DFT results

Compound; Space group; Case; Method; Remark; Result; experimental value
In2Si2O7; C2/m; -; PBEsol; without LO-TO splitting; highest phonon wavenumber at q = 0 (without LO–TO splitting) 1131 cm-1; highest zone-centre phonon 1175 cm⁻¹ (infrared spectroscopy)
YAg2Ga2; I4/mmm; pressure: 2.5 GPa; PET-OMat-S (machine-learned potential); -; V/N 19.4 Å3/atom; -
InGa3Al3As7; R3m; -2.25% biaxial strain parallel to (0001), zero out-of-plane strain; r2SCAN+D4; -; "orientationally averaged effective hole mass (harmonic average) 0.276 m_e; total energy per atom referenced to zero strain 14.10 meV atom⁻¹; average of the two in-plane principal stresses (tension taken as positive) -4.521 GPa"; -
Mn2AuSnS4; I-42m; -; vdW-DF-C09; doubtful: it includes the strain energy of another functional's geometry; formation energy from the elements -0.40 eV per atom; -
La4PSbAs2; Cmmm; -; r2SCAN; -; density of electronic states g(E) within roughly 0.2 eV on either side of the Fermi level 0.053 states/eV per atom; -
MgSb2O6; P-42_1m; -; r2SCAN; -; "Hill-averaged shear modulus GH 89.92 GPa; VRH-averaged elastic modulus E 229.9 GPa; C11 240.2 GPa; C12 157.9 GPa; C13 111.3 GPa; C33 316.8 GPa"; -
Ga7P2As4Sb; R3m; -; PET-OMAD-S (machine-learned potential); -; V/N 22.7 Å3/atom; -
Sb2S2Se; Immm; -; PBE0; doubtful; "theoretical minimum direct band gap 0.864 eV; median photon energy hν for optical transitions 2.837 eV"; Sb2S2Se (alloy, Pnma): band gap 1.42 eV (film, optical transmission)
LiIr2AgO6; R3; -; MACE-MPA-0 (machine-learned potential); -; lowest zone-center optical phonon frequency (negative if imaginary) 72.93 cm-1; -
Na2PbSiSe4; I-42m; -; PET-MAD-S 1.6 (machine-learned potential); -; V/N 30.9 Å3/atom; -
Y2Ni3ZnGe4; P-4m2; at 4 GPa; r2SCAN; -; V/N 15.7 Å3/atom; -
Ba4ZrTaRu2O12; R-3m; (0001)-plane biaxial strain: -1%; r2SCAN; -; (0001) out-of-plane strain 0.721 %; -
InNiF6; R-3; ferromagnetic configuration; HSE06; -; net spin moment 0.12 μB per atom; -
ScBiO3; Cc; pressure: 2.5 GPa; PBEsol; -; "longest Sc–X distance (X = first-shell neighbor) 2.125 Å; volumetric strain -2.468 %"; -
Zr4Pt4SnGeSi2; Pm; -1.2% uniaxial strain along [001]; PBE0-1/3; -; theoretical band gap Eg 2.52 eV; -
Pd3Co7; C2/m; -; PET-OMat-S (machine-learned potential); -; V/N 12.3 Å3/atom; -
MnFe14Si; Cmmm; ε = +2.25% along [100], all other strain components zero; r2SCAN; -; net spin moment 2.30 μB per atom; -
Ti2Rh2Co2ZnAl; P-4m2; -; SevenNet-0 (machine-learned potential); -; "C44 60.14 GPa; ν (Hill average) 0.421; polycrystalline P-wave velocity 5.295 km s⁻¹; shear sound speed (polycrystalline) 1.955 km s⁻¹; Debye temperature derived from elastic moduli 277.4 K"; -
Sn2MoS2Se4; P3m1; -; rev-vdW-DF2; -; formation energy from the elements -0.24 eV per atom; -
RbNa2P; R3m; -; PBEsol; -; Debye temperature derived from elastic moduli 216.5 K; -
UNi4Al; F-43m; -; MACE-MPA-0 (machine-learned potential); -; V/N 13.7 Å3/atom; -
Mg2ZrPbO6; R3; -; SCAN; -; electron band mass 0.59 m_e; -
WC2; R-3m; -; LDA; -; "density of electronic states g(E) within roughly 0.2 eV on either side of the Fermi level 0.247 states/eV per atom; Fermi velocity averaged over the Fermi surface 9.857 10⁵ m/s"; -
B-type Y2O3; -; (010)-plane biaxial strain: +1.5%; HSE06; -; theoretical minimum direct band gap 5.794 eV; unstrained Y2O3 (Ia-3): band gap 5.6 eV (approximate value)